Calculated properties

MgZrCuZn (space group F4̄3m, no. 216); PBEsol; bulk modulus 102 GPa
Mg₂SSe (space group P4̄m2, no. 115), uniaxial [001] strain of +2.4%; PET-MAD-S 1.6 (machine-learned potential); energy relative to the unstrained cell 1.417 meV/atom; uniaxial stress, positive in tension 0.794 GPa
In₂BiAs (space group I4̄2d, no. 122); PET-OMAD-S (machine-learned potential); elastic constant C44 25.06 GPa; Poisson's ratio (Hill average) 0.311; longitudinal speed of sound in a polycrystal 3.169 km/s; transverse speed of sound in a polycrystal 1.660 km/s; elastic Debye temperature 172.9 K
TiCoIrAl (space group Pmmm, no. 47); OFR2; density of states within about 0.2 eV of the Fermi level 0.380 states/eV per atom; mean Fermi velocity 3.511 10⁵ m/s; spin polarisation near the Fermi level 86.51 %; largest spin moment on one atom 1.053 μB
Pd4Zn3Al (space group I4/mmm); PET-OMat-S (machine-learned potential) (remark: without LO-TO splitting); highest zone-center phonon 259 cm-1
Y2RhPd (space group Fm-3m); PBEsol; electron-phonon coupling constant λ 0.224; electrons' mean free path at 300 K 13.71 nm
NaH₃N₃C₃O₃Cl (space group R3m, no. 160), ε_biax = -0.75% in the (0001) plane; r2SCAN+D4; lowest optical phonon at the zone centre (negative if imaginary) 40.01 cm⁻¹; mean electronic relative permittivity 2.330; long-wavelength refractive index (mean over directions) 1.527; birefringence (extraordinary less ordinary index) -0.234
MgTiF6 (space group Fm-3m); PET-MAD-S 1.6+D3(BJ) (machine-learned potential); volume 14.1 Å³/atom
CdSiPAs (space group I212121); r2SCAN; density 4.538 g/cm³; mean distance to the nearest neighbour 2.367 Å; lattice constant a 5.762 Å; lattice constant b 5.844 Å; lattice constant c 10.71 Å; mean distance from the Cd site to its 4 nearest neighbours 2.610 Å
RbLiTe (space group P4/nmm, no. 129); PBEsol; formation energy -1.06 eV/atom
Zn₄S₃Te (space group Amm2, no. 38); r2SCAN (remark: without LO-TO splitting); highest zone-center phonon 308 cm-1
GaAl₂AsBi₂ (space group P3m1, no. 156); r2SCAN; theoretical band gap 0.00 eV
LiRuCl₆ (space group R3̄, no. 148); PBEsol (remark: not the ground state); elastic constant C44 10.95 GPa; largest spin moment on one atom 1.544 μB; Poisson's ratio (Hill average) 0.240; longitudinal speed of sound in a polycrystal 3.198 km/s; transverse speed of sound in a polycrystal 1.870 km/s; elastic Debye temperature 222.7 K
Sc₂PBi (space group P6₃/mmc, no. 194), under 2 GPa; LDA; lowest optical phonon at the zone centre (negative if imaginary) 57.29 cm⁻¹
In₃AlN₃P (space group P3m1, no. 156); HSE06; formation energy -0.16 eV/atom
Ni2In (space group Fd-3m); MS-PBEl; volume 13.6 Å³/atom [measured: Ni2In (P63/mmc): volume 12.97 Å³/atom (diffraction)]